{"compound": "Ti3TcZn2", "space_group": "P4/mmm", "method": "DFT-r2SCAN", "remark": "the magnetic order is undecided", "magnetic moment [μB per atom]": 0.00}
{"compound": "MgGa2SiN4", "space_group": "Pmn21", "method": "DFT-PBEsol", "density [g/cm³]": 4.68, "energy above competing phases [meV/atom]": 7}
{"compound": "La12Ni6Ga", "space_group": "#204", "system": "(211) facet, without spin polarization", "method": "DFT-r2SCAN", "work function [eV]": 2.69}
{"compound": "V2Te2O9", "space_group": "#43", "method": "DFT-HSE06", "calculated least direct gap [eV]": 3.59, "calculated band gap with spin-orbit coupling [eV]": 3.58, "measured": "optical gap 2.0 eV (roughly, from the cutoff near 620 nm, at an unstated temperature, by optical transmission, on a single crystal)"}
{"compound": "Ca3Pd7Si4", "space_group": "#12", "system": "(20-1) facet", "method": "DFT-r2SCAN", "surface energy [J/m²]": 1.04}
{"compound": "ZnSiAsP", "space_group": "#24", "method": "DFT-r2SCAN", "bulk modulus [GPa]": 85}
{"compound": "Ni13Pd2", "space_group": "#2", "system": "double counting: fixed, kelvin: 600", "method": "r2SCAN+DMFT at 600 K with a fixed double counting", "magnetic ions' share of the states at the poorer edge of the gap by DMFT, taken as 0 if there is no gap or a wide band sets it [%]": 0.00}
{"compound": "Ge3SiO8", "space_group": "#154", "method": "r2SCAN0", "calculated band gap [eV]": 7.25}
{"compound": "Ag2ZnP2O7", "space_group": "#136", "method": "DFT-r2SCAN", "magnetic moment [μB per atom]": 0.00}
{"compound": "HfTiIr", "space_group": "#74", "method": "DFT-r2SCAN", "shear modulus [GPa]": 88, "Young's modulus [GPa]": 229}
{"compound": "cubic BSb", "method": "DFT-HSE06", "complexity factor of the holes in HSE06": 2.1, "hole mass in HSE06, in the lightest direction [mₑ]": 0.30, "hole mass in HSE06, in the heaviest direction [mₑ]": 0.30, "least vertical distance from the holes' band to the next, near its edge, in HSE06 [eV]": 0.00, "assured complexity factor of the holes in HSE06": 2.1, "assured density-of-states mass of the holes in HSE06 [mₑ]": 0.51}
{"compound": "TbDy2Pd", "space_group": "#62", "method": "DFT-PBEsol", "formation energy [eV per atom]": -0.47}
{"compound": "Sm3GaS6", "space_group": "#36", "method": "DFT-r2SCAN", "density [g/cm³]": 4.91, "energy above competing phases [meV/atom]": -15}
{"compound": "SnSe3", "space_group": "#63", "system": "(010) facet", "method": "r2SCAN+rVV10", "remark": "perhaps lowered by a distortion", "surface energy [J/m²]": 0.15}
{"compound": "tr3-CaSi2", "method": "DFT-r2SCAN", "magnetic moment [μB per atom]": 0.00}
{"compound": "ScAgSn2", "space_group": "#123", "method": "DFT-r2SCAN", "volume [Å³ per atom]": 21.6}
{"compound": "Nb4C2P", "space_group": "#63", "method": "DFT-r2SCAN", "magnetic moment [μB per atom]": 0.00}
{"compound": "Hf5TaC6", "space_group": "#12", "method": "DFT-r2SCAN", "volume [Å³ per atom]": 12.2}
{"compound": "Gd3Y13O24", "space_group": "P1", "method": "r2SCAN (on a learned potential's structures, which DFT didn't relax again where its forces were small, with any size correction from that potential's own relaxations)", "remark": "here with no correction for the supercell's size", "migration barrier for interstitial Cu along the easiest path [eV]": 0.954}
{"compound": "Li2B2Se5", "space_group": "#15", "system": "(20-1) facet", "method": "r2SCAN+rVV10", "surface energy [J/m²]": 0.50}
{"compound": "Pr3ErO6", "space_group": "#206", "method": "DFT-HSE06", "remark": "4f levels left out", "calculated band gap [eV]": 4.69}
{"compound": "Ba3MoO6", "space_group": "#14", "method": "r2SCANh", "calculated least direct gap [eV]": 3.49, "density [g/cm³]": 5.98, "energy above competing phases [meV/atom]": 24}
{"compound": "Ag3InSb2", "space_group": "#63", "system": "(021) facet", "method": "RPBE", "remark": "relaxed again to a volume 9% larger than its try's", "adsorption energy of H by RPBE [eV]": 0.27, "adsorption energy of S by RPBE [eV]": -0.28, "adsorption energy of H less that of S by RPBE [eV]": 0.54}
{"compound": "Ti2Ge", "space_group": "Pnma", "method": "DFT-r2SCAN", "remark": "the magnetic order is undecided", "magnetic moment [μB per atom]": 0.00}
{"compound": "Sc4GaTe3", "space_group": "#13", "method": "r2SCAN+rVV10", "elongation of the equilibrium shape": 1.04, "flatness of the equilibrium shape": 1.04, "share of the equilibrium shape on its main form of face [%]": 51, "mean surface energy of the equilibrium shape [J/m²]": 0.738, "formation energy of a 5 nm particle [eV per atom]": -1.027, "sphericity of the equilibrium shape": 0.85}
{"compound": "NaCaPd2Si", "space_group": "#5", "method": "DFT-r2SCAN", "volume [Å³ per atom]": 20.6}
{"compound": "ZnSnF4", "space_group": "#2", "system": "(1-10) facet", "method": "r2SCAN+rVV10", "surface energy [J/m²]": 0.46}
{"compound": "MgZn2S3", "space_group": "Cmc21", "method": "DFT-r2SCAN", "density [g/cm³]": 3.38, "energy above competing phases [meV/atom]": 16, "cohesive energy [eV/atom]": 3.44}
{"compound": "brownmillerite Ca2Al2O5", "system": "(010) facet", "method": "DFT-r2SCAN", "surface energy [J/m²]": 1.62}
{"compound": "Ni15InSi8O32", "space_group": "#8", "method": "r2SCAN+U", "density [g/cm³]": 5.40, "energy above competing phases [meV/atom]": 51}
{"compound": "Hf20RhAg3Sn12", "space_group": "P-31m", "method": "DFT-r2SCAN", "density [g/cm³]": 11.96, "energy above competing phases [meV/atom]": 33, "cohesive energy [eV/atom]": 5.43, "states at Fermi level [per eV per atom]": 0.63}
{"compound": "VMnFe4Si2", "space_group": "#166", "method": "DFT-r2SCAN", "shear modulus [GPa]": 140, "Young's modulus [GPa]": 351}